Simulation summary

| Formula | Symmetry | Case | Method | Remark | Result | measured |
|---|---|---|---|---|---|---|
| alpha-quartz SiO₂ | P3₂21, no. 154 | +2.4% biaxial strain in the (0001) plane, other dimensions held | DFT (PBE) | - | calculated band gap 5.66 eV | unstrained SiO2 (quartz, P3121): band gap = 9.0 eV (approximate) |
| ZrMoS₅ | I4mm, no. 107 | - | DFT (PBEsol) | - | ΔH_f -0.46 eV/atom | - |
| BaSi₂ | I4/mmm, no. 139 | - | PET-OMat-S (machine-learned potential) | - | volume per atom 24.3 Å^3/atom | BaSi2 (P-3m1): volume = 25.20 Å³/atom (diffraction) |
| LaRh₂As₂ | P4/nmm, no. 129 | -0.75% biaxial strain in the (001) plane | DFT-LDA | - | D(E) averaged from about 0.2 eV below to about 0.2 eV above E_F 0.654 states/eV per atom | - |
| V6AlSiC4 | P-6m2 | - | PET-OMat-S (machine-learned potential) | - | lowest q = 0 optical phonon frequency ν_opt (minus sign if imaginary) 87.66 cm⁻¹ | - |
| Sb2Te3 | R-3m | -4.5% biaxial strain in the (0001) plane, other dimensions held | MACE-MPA-0+D3(BJ) (machine-learned potential) | - | strain energy 38.37 meV/atom; mean in-plane stress (negative in compression) -4.759 GPa | - |
| VSnS₃Se | P3m1, no. 156 | +3.6% shear strain between [11-20] and [1-100] | PBE+D3(BJ) | doubtful: the average over energy may be far from the value at the Fermi level itself, and can even change the other way | D(E) averaged from about 0.2 eV below to about 0.2 eV above E_F 0.263 states/eV per atom | - |
| LuInGa₂O₆ | R3, no. 146 | - | WC | doubtful: it includes the strain energy of another functional's geometry | ΔH_f -2.26 eV/atom | - |
| In₂NCl | Pmn2₁, no. 31 | - | rev-vdW-DF2 | - | volume per atom 21.8 Å^3/atom | - |
| monoclinic Lu₂O₃ | - | - | SevenNet-l3i5 (machine-learned potential) | - | ΔH_f -3.65 eV/atom | Lu2O3 (body-centred cubic, Ia-3): formation enthalpy = -448.9 kcal/mol (298.15 K) |
| Cd₄CCl₄ | I4/mmm, no. 139 | - | SevenNet-l3i5 (machine-learned potential) | - | volume per atom 20.4 Å^3/atom | - |
| HfTi₂Mo₃N₆ | P3m1, no. 156 | +1.6% biaxial strain in the (0001) plane | DFT (PBEsol) | - | D(E) averaged from about 0.4 eV below to about 0.4 eV above E_F 0.416 states/eV per atom; strain energy 8.950 meV/atom; mean in-plane stress (negative in compression) 8.785 GPa | - |
| ordered K₀.₅Na₀.₅H | P4/mmm, no. 123 | - | RPBE+D3 | without LO-TO splitting | top zone-centre optical mode 760 cm⁻¹ | - |
| TiNbCo₄ | Pmma, no. 51 | +2.4% biaxial strain in the (010) plane | r²SCAN+rVV10 | doubtful | D(E) averaged from about 0.4 eV below to about 0.4 eV above E_F 1.145 states/eV per atom; spin polarization P close to the Fermi level -8.78 %; largest atomic spin magnetic moment 1.489 Bohr magnetons | - |
| hexagonal close-packed V | - | - | DFT (PBEsol) | - | D(E) averaged from about 0.2 eV below to about 0.2 eV above E_F 1.722 states/eV per atom | - |
| Na3LiZn2S4 | Imm2 | +2.4% uniaxial strain along [100], other dimensions held | r2SCAN meta-GGA | - | calculated band gap 2.13 eV | - |
| Ba₂NF | P3̄m1, no. 164 | +1.5% biaxial strain in the (0001) plane | DFT (PBEsol) | - | volume per atom 22.3 Å^3/atom | - |
| W₆ZnSiSe₆ | P6̄, no. 174 | at 3 GPa | DFT (PBE) | - | relative volume variation -6.247 % | - |
| K₃NaS₂O₈ | P3̄m1, no. 164 | +1.2% biaxial strain in the (10-10) plane | optB88-vdW | - | strain energy 1.166 meV/atom; mean in-plane stress (negative in compression) 1.031 GPa | - |
| AlPO₄ | I4̄, no. 82 | +2% biaxial strain in the (001) plane, other dimensions held | DFT (PBEsol) | - | strain energy 1.490 meV/atom; mean in-plane stress (negative in compression) 0.747 GPa | - |
| KFeSSe | Cc, no. 9 | - | DFT (PBE) | not the ground state | D(E) averaged from about 0.2 eV below to about 0.2 eV above E_F 0.502 states/eV per atom; spin polarization P close to the Fermi level 47.23 %; largest atomic spin magnetic moment 2.202 Bohr magnetons | - |
| Ti₄InAlO₂ | P6̄m2, no. 187 | -1.6% biaxial strain in the (10-10) plane | optB88-vdW | - | D(E) averaged from about 0.2 eV below to about 0.2 eV above E_F 0.631 states/eV per atom | - |
| K₂TeCl₆ | Fm3̄m, no. 225 | at 1 GPa | DFT (PBEsol) | - | volume per atom 26.7 Å^3/atom | K2TeCl6 (Fm-3m) at ambient pressure: volume = 28.96 Å³/atom (diffraction) |
| ordered Hg₀.₂₅Zn₀.₇₅S | P3m1, no. 156 | - | MACE-MPA-0 (machine-learned potential) | without LO-TO splitting | top zone-centre optical mode 315 cm⁻¹ | - |